When TiIrRhIn in I-4m2 (-0.5% biaxial strain in the (001) plane) is calculated with hybrid DFT (HSE06), the volume per atom is 15.4 Å3/atom.
We ran rev-vdW-DF2 on LaIrZn in P-6m2 (+2.4% uniaxial strain along [1-100], other dimensions held) (remark: without LO-TO splitting) and found that its highest phonon wavenumber at q = 0 (without LO–TO splitting) is 189 cm-1.
We ran DFT (PBEsol) on RuIr5 in Cmmm (+2% biaxial strain in the (001) plane) and found that its lowest optical-branch frequency at the BZ center (negative for an imaginary mode) is 107.1 cm-1.
We ran DFT (r2SCAN) on CaY2TiO6 in R3 (remark: without LO-TO splitting) and found that its highest phonon wavenumber at q = 0 (without LO–TO splitting) is 649 cm-1.
When In3AlP2N2 in Pmm2 is calculated with HSE12s, the calculated minimum direct band gap is 0.409 eV.
We ran mBJ on Al2S2Se in Imm2 and found that its harmonic average of the effective mass of holes over crystal directions is 0.893 mₑ.
We ran hybrid DFT (HSE06) on Li2Au2SnPbO4 in C2 and found that its calculated minimum direct band gap is 2.130 eV and its harmonic average of the effective mass of holes over crystal directions is 0.553 mₑ.
When TiCr3 in Immm is calculated with DFT (r2SCAN), the volume per atom is 12.4 Å3/atom.
When K2PdTe2 in Immm is calculated with DFT (PBEsol), the calculated band gap is 0.34 eV.
We ran PET-MAD-S 1.6 (machine-learned potential) on ZrWSi in Ima2 and found that its G_Hill is 96.99 GPa, its Hill-averaged Young's modulus is 245.7 GPa, its Poisson's ratio (Voigt–Reuss–Hill average) is 0.266, its polycrystalline longitudinal sound velocity is 5.476 km/s, its speed of sound (shear waves, polycrystal) is 3.090 km/s and its Debye temperature (elastic) is 401.8 K.
When Ba2SrNa in Pmmm is calculated with PET-MAD-S 1.6 (machine-learned potential) (remark: doubtful: it relaxed to a cell whose proportions differ from the given one's by over 8%), the bulk modulus B is 8 GPa.
We ran DFT (r2SCAN) on Ba2AgCuBi2 in P-6m2 and found that its volume per atom is 32.3 Å3/atom.
When AlN in F-43m (+1.5% uniaxial strain along [111]) is calculated with MEAM (force field), the volume per atom is 10.5 Å3/atom. In experiments on unstrained AlN (P63mc), the volume is 10.43 Å³/atom (diffraction).
We ran DFT (r2SCAN) on Zr2Pt2GaSb in I-42d (at 2 GPa) and found that its calculated band gap is 1.23 eV.
We ran hybrid DFT (HSE06) on Ti2NiAu in P4mm (remark: without LO-TO splitting) and found that its highest phonon wavenumber at q = 0 (without LO–TO splitting) is 314 cm-1.
When CaSrSb in I4/mmm is calculated with DFT (r2SCAN), the stiffness matrix element C44 is 23.06 GPa, the Poisson's ratio (Voigt–Reuss–Hill average) is 0.190, the polycrystalline longitudinal sound velocity is 3.981 km/s, the speed of sound (shear waves, polycrystal) is 2.463 km/s and the Debye temperature (elastic) is 247.8 K.
We ran DFT (PBEsol) on Hf2Pd3PtAu2 in C222 and found that its formation energy is -0.81 eV atom⁻¹.
When CsRbGeCl4 in I4mm (+2% uniaxial strain along [110]) is calculated with TPSSh, the volume per atom is 33.6 Å3/atom.
When Cu3AuZn4 in P4/mmm is calculated with HISS+SOC, the average DOS within approximately ±0.2 eV of the Fermi level is 0.203 states/eV per atom.
When Heusler MnIr2Ga is calculated with HSE12, the volume per atom is 13.9 Å3/atom.
When ScCa2BiO6 in R3 (+1.12% shear strain between [0001] and [11-20]) is calculated with DFT (r2SCAN), the ⟨d_NN⟩ is 2.121 Å, the shortest bond length from Ca to its first coordination sphere is 2.323 Å and the maximum distance from Ca to its first-shell neighbors is 2.493 Å.
We ran PET-OMat-S (machine-learned potential) on HfAuGa in F-43m (+2% biaxial strain in the (001) plane) and found that its volume per atom is 20.8 Å3/atom.
We ran PET-OMAD-S (machine-learned potential) on Ba2Mn2FeCoP4 in C222 (at 6 GPa) (remark: without LO-TO splitting) and found that its highest phonon wavenumber at q = 0 (without LO–TO splitting) is 453 cm-1.
When Ga3AlNAs3 in Cm is calculated with DFT (PBEsol), the volume per atom is 19.3 Å3/atom.